Simulation summary

[r2SCAN+D3(BJ)] Ta2CSb2 (R-3m), W substituting for Ta, 1 in 14: electronic DOS in a window of about ±0.4 eV centered on the Fermi energy = 0.419 states/eV per atom
[r²SCAN] hexagonal Gd2O2S (P-3m1): cell volume per atom = 17.2 Å^3/atom; vs measured: volume = 17.12 Å³/atom (diffraction)
[GGA-PBEsol] Al5GaN5P (R3), substitutional Ge on the Al site (site 1 of 3), 1 out of 10: energy of substitution = 3.52 eV
[vdW-DF-cx] Al2InN6Sc3 (P-3m1), neutral In antisite on the Al site, 48-atom cell, μ_i = μ_i(pure element) (remark: doubtful: it includes the strain energy of another functional's geometry): E_f = 3.52 eV
[GGA-PBEsol] Ba3Zn4Ga2 (C2/m): ΔE_f = -0.24 eV atom⁻¹
[BEEF-vdW] HgS3SeZn3 (R3m) (remark: doubtful: it includes the strain energy of another functional's geometry): ΔE_f = -0.61 eV atom⁻¹
[GGA-PBEsol] CHfN3Ti3 (Amm2), neutral C interstitial, 32-atom cell, μ_i = μ_i(pure element): E_f = 5.22 eV
[r²SCAN] Pd9V2Y (P4/mmm): electronic DOS in a window of about ±0.4 eV centered on the Fermi energy = 0.754 states/eV per atom, spin polarisation of the electronic states near the Fermi level = 60.15 %, max. atomic spin moment m_s = 1.399 Bohr magnetons
[BEEF-vdW] S8Sn3Ta (P2/m): electronic DOS in a window of about ±0.4 eV centered on the Fermi energy = 0.175 states/eV per atom
[r²SCAN] AsBi2PSc4 (Imma): cell volume per atom = 23.3 Å^3/atom
[r²SCAN] Au3SbBi2 (Cmcm): length of lattice vector a = 13.68 Å, lattice constant b = 7.825 Å, cell length c = 5.592 Å, D_calc = 12.55 g cm⁻³, mean nearest-neighbor separation = 2.881 Å, minimum interatomic distance = 2.796 Å
[BLYP] As2Cu2LaSr (P-3m1), substitutional Ba on the Sr site, 1 out of 4 (remark: doubtful: it includes the strain energy of another functional's geometry): energy of substitution = 0.23 eV
[PET-OMat-S (machine-learned potential)] Hf2MoN6Zr3 (P31m), neutral Mo antisite on the Hf site, 36-atom cell, μ_i = μ_i(pure element): E_f = 3.52 eV
[r²SCAN] Au8Pd3 (C2/m): electronic DOS in a window of about ±0.4 eV centered on the Fermi energy = 0.282 states/eV per atom
[r2SCAN+D3(BJ)-ATM] VSiO3 (C2/c), (001) surface, 5.0 Å film (remark: not the ground state): total magnetic moment per atom = 0.40 Bohr magnetons per atom
[PET-OMat-S (machine-learned potential)] Se2TeZn3 (C222), neutral Se vacancy (site 1 of 3), 24-atom cell, μ_i = μ_i(pure element): E_f = 3.22 eV
[SCAN+rVV10] MoSi2-type Ti2Pd (I4/mmm), Bi substituting for Ti, 5.56% Bi: electronic DOS in a window of about ±0.4 eV centered on the Fermi energy = 0.770 states/eV per atom
[GGA-PBEsol] InNZr4 (P2/m), neutral Zr vacancy (site 3 of 5), 24-atom cell, μ_i = μ_i(pure element): E_f = 2.06 eV
[rVV10] copper indium diselenide (C2) (remark: doubtful: the gap is so narrow that the bands may be crossed or inverted): calculated bandgap = 0.03 eV; vs measured: CuInSe2 (chalcopyrite, I-42d): band gap = 1.02 eV (300 K)
[GGA-PBEsol] IrO4Ta(001) surface (C2/m), slab thickness = 12.7 Å: conduction band minimum below the vacuum level = 4.07 eV
[r²SCAN] TiTaN (P3m1): length of lattice vector a = 3.027 Å, cell length c = 4.836 Å
[HSE] MoNi5(100) surface (Cmmm), slab thickness = 7.1 Å: electronic DOS in a window of about ±0.2 eV centered on the Fermi energy = 0.486 states/eV per atom
[r²SCAN] AsBa4 (R-3m), substitutional Sr on the Ba site (12-fold site), 1 out of 28: electronic DOS in a window of about ±0.4 eV centered on the Fermi energy = 1.030 states/eV per atom
[r²SCAN] InO6Sc3 (R-3), substitutional Pb on the Sc site (site 1 of 2), 1 out of 12: M_tot per cell = 0.999 Bohr magnetons, max. atomic spin moment m_s = 0.262 Bohr magnetons
[rMS-RPBEl] In2PdRh (P4/mmm): electronic DOS in a window of about ±0.4 eV centered on the Fermi energy = 0.430 states/eV per atom
[HSE] HfMoGe (P31m), Zr substituting for Hf, 1 in 9: electronic DOS in a window of about ±0.4 eV centered on the Fermi energy = 0.615 states/eV per atom
[PET-MAD-S 1.6 (machine-learned potential)] MoPt2Ag (P4/mmm), (110) surface, 5.9 Å film: surface energy = 2.16 J/m²
[HSE] B2Hf2Mn(101) surface (P4/mbm), slab thickness = 8.7 Å (remark: doubtful): work function φ = 3.55 eV
[HSE] KCO2H(010) surface (Cmcm), slab thickness = 10.2 Å: film thickness measured between the outermost atomic centers = 8.738 Å, minimum interatomic distance = 1.107 Å
[GGA-PBEsol] BaIrP (P213), substitutional S on the P site, 1 out of 8: energy of substitution = -0.05 eV
[r2SCAN+rVV10] Br6KPb2Tl (R3), substitutional Te on the Br site (site 1 of 2), 1 out of 18: M_tot per cell = 1 Bohr magnetons, max. atomic spin moment m_s = 0.524 Bohr magnetons
[HSE] AgAl3Co2(110) surface (P4/mmm), slab thickness = 6.0 Å: electronic DOS in a window of about ±0.2 eV centered on the Fermi energy = 0.402 states/eV per atom